Cu12Sb4S13 tetrahedrite by r2SCAN0 => theoretical band-gap energy 0.00 eV
scheelite-type PbWO4 (I41/a), on the r2SCAN structure by r2SCANh => theoretical band-gap energy 4.35 eV; vs observed: optical gap 4.3 eV (exciton peak from polarized reflectivity)